{"compound": "L10 iron platinum", "method": "DFT-LDA", "DOS near E_F (about ±0.2 eV) [states/eV per atom]": 0.738, "avg. Fermi velocity v_F [10⁵ m/s]": 4.552, "near-E_F spin polarization [%]": -13.65, "highest spin moment of any atom [Bohr magnetons]": 2.641, "spin-orbit-induced magnetic anisotropy energy (positive for an easy axis) [meV/atom]": 1.715, "magnetocrystalline anisotropy energy density (positive for an easy axis) [MJ/m³]": 21.16, "experiment": "ordered moment = 2.8 μB (for Fe, by neutron diffraction, on a bulk sample); FePt (L1_0, P4/mmm): magnetic anisotropy constant = 7 MJ/m³ (K1)"}
{"compound": "W", "space_group": "Pm-3n", "system": "-1.5% uniaxial strain along [110], other dimensions held", "method": "DFT-LDA", "remark": "doubtful", "DOS near E_F (about ±0.2 eV) [states/eV per atom]": 0.374}
{"compound": "Ga5NP2As2", "space_group": "R3m", "system": "on the lattice of Al5NP2As2", "method": "revTPSS", "DOS near E_F (about ±0.2 eV) [states/eV per atom]": 0.060}
{"compound": "tetragonal sulphur (S)", "space_group": "I4/mmm", "system": "at a pressure of 2 GPa", "method": "rVV10", "DOS near E_F (about ±0.2 eV) [states/eV per atom]": 0.341, "avg. Fermi velocity v_F [10⁵ m/s]": 8.432}
{"compound": "hexagonal MgYCu2", "space_group": "P63/mmc", "system": "at a pressure of 5 GPa", "method": "LAK", "DOS near E_F (about ±0.2 eV) [states/eV per atom]": 0.678}
{"compound": "rhombohedral CuPdSn6", "space_group": "R-3", "system": "fixed CuAuSn6 cell", "method": "optB88-vdW", "DOS near E_F (about ±0.2 eV) [states/eV per atom]": 0.475}
{"compound": "hexagonal CeNiMg", "space_group": "P-62m", "method": "r²SCAN", "DOS near E_F (about ±0.2 eV) [states/eV per atom]": 1.466}
{"compound": "trigonal In2PdAu3Sn3", "space_group": "P3m1", "method": "GGA-PBEsol", "DOS near E_F (about ±0.2 eV) [states/eV per atom]": 0.351}
{"compound": "cubic TiIrCo4", "space_group": "F-43m", "system": "[001] axis strained uniaxially by +2.4%", "method": "vdW-DF", "DOS near E_F (about ±0.2 eV) [states/eV per atom]": 1.241, "near-E_F spin polarization [%]": -61.01, "highest spin moment of any atom [Bohr magnetons]": 1.427}
{"compound": "hexagonal niobium diboride (NbB2)", "space_group": "P6/mmm", "system": "fixed CrB2 cell", "method": "LDA+SOC", "DOS near E_F (about ±0.2 eV) [states/eV per atom]": 0.216, "avg. Fermi velocity v_F [10⁵ m/s]": 11.08}
{"compound": "monoclinic HfTa2Se4", "space_group": "C2/m", "method": "WC", "DOS near E_F (about ±0.2 eV) [states/eV per atom]": 0.640}
{"compound": "monoclinic La4WAs2Te", "space_group": "P2/m", "method": "r2SCAN+SOC", "DOS near E_F (about ±0.2 eV) [states/eV per atom]": 0.998}
{"compound": "tetragonal NbPt8", "space_group": "I4/mmm", "method": "rev-vdW-DF2", "DOS near E_F (about ±0.2 eV) [states/eV per atom]": 0.897}
{"compound": "SbBSe", "space_group": "R-3m", "system": "+4.5% biaxial strain in the (0001) plane, other dimensions held", "method": "DFT-LDA", "DOS near E_F (about ±0.2 eV) [states/eV per atom]": 0.153}
{"compound": "rhombohedral Sc4RuPd2Zn", "space_group": "R-3m", "method": "DFT-LDA", "DOS near E_F (about ±0.2 eV) [states/eV per atom]": 0.581}
{"compound": "orthorhombic Ca4RhGa3", "space_group": "Pmm2", "method": "LAK", "DOS near E_F (about ±0.2 eV) [states/eV per atom]": 0.533}
{"compound": "hexagonal Hf2InO", "space_group": "P63/mmc", "method": "GGA-PBEsol", "DOS near E_F (about ±0.2 eV) [states/eV per atom]": 0.630}
{"compound": "hexagonal InYZn", "space_group": "P-62m", "method": "mBEEF", "DOS near E_F (about ±0.2 eV) [states/eV per atom]": 0.403}
{"compound": "monoclinic Mo2TiSe3Te3", "space_group": "Cm", "method": "rev-vdW-DF2", "DOS near E_F (about ±0.2 eV) [states/eV per atom]": 0.341}
{"compound": "trigonal Mo2Ru3", "space_group": "P3m1", "system": "at a pressure of 8 GPa", "method": "GGA-PBEsol", "DOS near E_F (about ±0.2 eV) [states/eV per atom]": 0.876}
{"compound": "tetragonal USiS", "space_group": "P4/nmm", "system": "+0.8% (001) biaxial strain", "method": "TM", "DOS near E_F (about ±0.2 eV) [states/eV per atom]": 1.207, "near-E_F spin polarization [%]": 70.73, "highest spin moment of any atom [Bohr magnetons]": 1.715, "E_strain [meV/atom]": 2.369, "mean in-plane normal stress in the tension-positive convention [GPa]": 2.513}
{"compound": "orthorhombic RuNiCo6", "space_group": "Pmm2", "method": "GGA-PBEsol", "DOS near E_F (about ±0.2 eV) [states/eV per atom]": 1.098, "near-E_F spin polarization [%]": -17.65, "highest spin moment of any atom [Bohr magnetons]": 1.628}
{"compound": "NiPd2CuSn4", "space_group": "C2/m", "method": "HSE", "DOS near E_F (about ±0.2 eV) [states/eV per atom]": 0.318}
{"compound": "tetragonal Pd5Cu3", "space_group": "I4mm", "system": "fixed Ag5Cu3 cell", "method": "GGA-PBEsol", "DOS near E_F (about ±0.2 eV) [states/eV per atom]": 1.154, "polycrystalline shear modulus in the Voigt-Reuss-Hill approximation [GPa]": 40.12, "aggregate Young's modulus Y (VRH) [GPa]": 107.5, "elastic constant C11 [GPa]": 144.2, "elastic constant C12 [GPa]": 91.81, "elastic constant C13 [GPa]": 100.0}
{"compound": "tetragonal V5Ru3", "space_group": "P4/mmm", "method": "HSE", "DOS near E_F (about ±0.2 eV) [states/eV per atom]": 0.711}
{"compound": "trigonal NbMo3CN3", "space_group": "P3m1", "method": "GGA-PBEsol", "DOS near E_F (about ±0.2 eV) [states/eV per atom]": 0.334}
{"compound": "hexagonal NbSiC2", "space_group": "P63mc", "method": "SCAN", "DOS near E_F (about ±0.2 eV) [states/eV per atom]": 0.380}
{"compound": "zinc-blende manganese(II) telluride", "system": "+0.75% (111) biaxial strain", "method": "GGA-PBEsol", "DOS near E_F (about ±0.2 eV) [states/eV per atom]": 0.604, "avg. Fermi velocity v_F [10⁵ m/s]": 1.925, "near-E_F spin polarization [%]": -59.17, "highest spin moment of any atom [Bohr magnetons]": 4.270, "spin-orbit-induced magnetic anisotropy energy (positive for an easy axis) [meV/atom]": -0.021, "magnetocrystalline anisotropy energy density (positive for an easy axis) [MJ/m³]": -0.110, "experiment": "unstrained MnTe (NiAs type, P63/mmc): ordered moment = 5 μB (for Mn)"}
{"compound": "tetragonal Sc4TiCd5", "space_group": "P4/mmm", "method": "optB88-vdW", "DOS near E_F (about ±0.2 eV) [states/eV per atom]": 1.075, "near-E_F spin polarization [%]": 2.22, "highest spin moment of any atom [Bohr magnetons]": 0.963}
{"compound": "monoclinic HgTcF6", "space_group": "C2/m", "system": "sheared by +2.25% between the [001] and [010] axes", "method": "r2SCAN+D3(BJ)", "remark": "doubtful: the average over energy may be far from the value at the Fermi level itself, and can even change the other way", "DOS near E_F (about ±0.2 eV) [states/eV per atom]": 1.422}
{"compound": "1T-niobium disulphide", "system": "at a pressure of 0.5 GPa", "method": "rVV10", "DOS near E_F (about ±0.2 eV) [states/eV per atom]": 0.644, "avg. Fermi velocity v_F [10⁵ m/s]": 4.182}
{"compound": "tetragonal CaScSb2", "space_group": "I4/mmm", "system": "biaxially strained by +3.6% in the (001) plane, cell otherwise fixed", "method": "HSE", "DOS near E_F (about ±0.2 eV) [states/eV per atom]": 0.560, "E_strain [meV/atom]": 21.49, "mean in-plane normal stress in the tension-positive convention [GPa]": 3.084}